DFT results

HSE06@PBE predicts that In₄GaAlN₆ [P3m1] has a calculated band gap Eg of 1.17 eV.
revPBE gives NiTiCl₆ [R3] (+3% (0001) biaxial strain) a calculated band gap Eg of 1.36 eV.
GGA-PBE gives PtNiGe [P63/mmc] (at 10 GPa) a calculated band gap Eg of 0.00 eV.
PBE0@PBE predicts that ordered Ga₀.₅Al₀.₅As₀.₅Sb₀.₅ [R3m] (at p = 1 GPa) has a calculated band gap Eg of 1.54 eV.
r²SCAN predicts that Ga₅AlSb₆ [Cm] has a calculated band gap Eg of 0.42 eV.
GGA-PBE predicts that La₂AlTaO₇ [Cmmm] has a calculated band gap Eg of 0.66 eV.
GGA-PBEsol predicts that TaWMo₂N₄ [P3m1] (uniaxial strain ∥ [0001]: -1.5%) has a calculated band gap Eg of 0.00 eV.
HSE predicts that NaCl-type BaS has a calculated band gap Eg of 3.05 eV. In the lab, it shows a band gap of 3.81 eV (an indirect gap, at an unstated temperature).